First-principles data

Within HSE06 hybrid DFT, ScZnPO (space group P4/nmm) (on the lattice of YZnPO) is found to have a calculated minimum vertical band gap of 1.683 eV.

Within GW (G0W0 from r2SCAN), Ca3Cd2Se4Te (space group Cm) is found to have a calculated energy band gap of 2.3 eV.

La4PAsSb2 (space group P2/m) (+1% uniaxial strain along [001], other dimensions held) was studied in r2SCAN meta-GGA, where its ⟨dNN⟩ equals 3.141 Å, its minimum first-shell distance around As equals 3.118 Å and its distance from As to its farthest first-shell neighbor equals 3.134 Å.

Within r2SCAN meta-GGA, La2In3AgS8 (space group Imm2) is found to have a mean separation ⟨d⟩ between indium and its 4 closest neighbors of 2.607 Å.

Mo3Rh (space group Fm-3m) was studied in r2SCAN meta-GGA (remark: without LO-TO splitting), where its highest-frequency Γ mode without LO–TO splitting equals 183 1/cm.

Mo2Nb2CN3 (space group Pmm2) was studied in r2SCAN meta-GGA, where its volume per atom equals 11 Å³/atom.

Within BEEF-vdW, MnFeCoSi (space group F-43m) is found to have a shear modulus (VRH average) of 112.9 GPa, an aggregate Young's modulus Y (VRH) of 290.3 GPa, a second-order elastic constant C11 of 316.9 GPa, a second-order elastic constant C12 of 180.0 GPa, a second-order elastic constant C44 of 157.9 GPa and a maximum local spin moment of 2.671 Bohr magnetons. Experiment gives MnFeCoSi (F-43m) an ordered moment of 2.22 μB (polycrystal, for Mn, 295 K, XMCD sum rules).

Within MACE-MPA-0 (machine-learned potential), NbCo4Al (space group F-43m) (-0.75% uniaxial strain along [001]) is found to have a volume per atom of 12 Å³/atom.

Within r2SCAN meta-GGA, Cd2SrS3 (space group Immm) is found to have a volume per atom of 23 Å³/atom.

Within HSE06 hybrid DFT, A15 V3Ga (space group Pm-3n) (-1.5% biaxial strain in the (001) plane) (remark: without LO-TO splitting) is found to have a highest-frequency Γ mode without LO–TO splitting of 278 1/cm.

ordered InP0.5As0.375Sb0.125 (space group P3m1) was studied in GFN1-xTB (tight binding), where its volume per atom equals 28 Å³/atom.

Within DFT (PBEsol), TaCoRh (space group C2/m) is found to have a volume per atom of 14 Å³/atom.

Within PBEsol+DMFT, Ca2Rh3Al (space group R-3m) is found to have a maximum dynamically screened moment of a d shell in the paramagnetic state of 0.063 Bohr magnetons, a largest instantaneous d-shell magnetic moment of 1.087 Bohr magnetons and a quasiparticle mass renormalisation of 1.127.

Within PET-OMat-S (machine-learned potential), VB (vanadium monoboride) (space group Pnma) (remark: without LO-TO splitting) is found to have a highest-frequency Γ mode without LO–TO splitting of 779 1/cm.

Hf2In2N (space group R-3m) (at 4 GPa) was studied in r2SCAN meta-GGA, where its a equals 3.213 Å, its c equals 30.33 Å, its D_calc equals 11.04 g/cc, its ⟨dNN⟩ equals 2.459 Å, its minimum first-shell distance around N equals 2.235 Å and its distance from N to its farthest first-shell neighbor equals 2.235 Å.

Within DFT-LDA, Cs2Li4Br5Cl (space group I-42m) is found to have a lowest zone-center optical phonon frequency (negative if imaginary) of 54.09 1/cm.

InGa5PAs5 (space group P3m1) was studied in PET-MAD-S 1.6 (machine-learned potential), where its volume per atom equals 23 Å³/atom.

Within r2SCAN meta-GGA, Li4OBr2 (space group I4/mmm) is found to have a lowest zone-center optical phonon frequency (negative if imaginary) of 89.14 1/cm, an average electronic part of the relative permittivity of 3.231, an isotropically averaged refractive index n(λ → ∞) of 1.798 and a signed birefringence (nε − nω) of 0.001.

GaB5P6 (space group P31m) was studied in DFT (PBEsol), where its volume per atom equals 13 Å³/atom.

RbZn5 (space group P6/mmm) was studied in BEEF-vdW, where its volume per atom equals 23 Å³/atom.

Within r2SCAN meta-GGA, MgBiAsO4 (space group Cm) is found to have a volume per atom of 14 Å³/atom.

ZrRuAuZn (space group Pmmm) was studied in r2SCAN meta-GGA, where its volume per atom equals 16 Å³/atom.

Within PET-OMAD-S (machine-learned potential), wurtzite AlN (space group P63mc) (-2.25% biaxial strain in the (11-20) plane) is found to have a volume per atom of 10 Å³/atom. In experiments on unstrained AlN (P63mc), the volume is 10.43 Å³/atom (diffraction).

Within SevenNet-l3i5 (machine-learned potential), Hf4AgCu (space group P4/mmm) is found to have a volume per atom of 20 Å³/atom.

Within TM, PdSn (space group Pnma) (remark: doubtful: the cell isn't fully relaxed) is found to have an average DOS within approximately ±0.2 eV of the Fermi level of 0.235 states/eV per atom.

Within r2SCAN meta-GGA, InGe2NbO8 (space group I-4m2) is found to have a volume per atom of 11 Å³/atom.

Within DFT (PBEsol), LiInO2 (lithium indium oxide) (space group R3m) is found to have an E_form of -1.7 eV per atom.

NiSi (nickel monosilicide) (space group Pmmn) (+4.5% shear strain between [010] and [100]) was studied in BEEF-vdW, where its average DOS within approximately ±0.2 eV of the Fermi level equals 0.305 states/eV per atom, its average vF equals 5.633 10⁵ m/s, its elastic strain energy equals 8.853 meV atom⁻¹ and its σ_shear equals 5.363 GPa.

Within LDA+SOC, SrLiCu2 (space group R-3m) (remark: doubtful: it includes the strain energy of another functional's geometry) is found to have an E_form of 0.0 eV per atom.

Sc2BiAsO6 (space group R3m) was studied in optB88-vdW, where its E_form equals -2.6 eV per atom.

Li2NaInCl6 (space group R3) (on the lattice of Li2AgInCl6) was studied in HSE06 hybrid DFT, where its calculated energy band gap equals 5.1 eV.

MgBe2N2 (space group P-3m1) was studied in evGW@r2SCAN, where its calculated minimum vertical band gap equals 7.723 eV.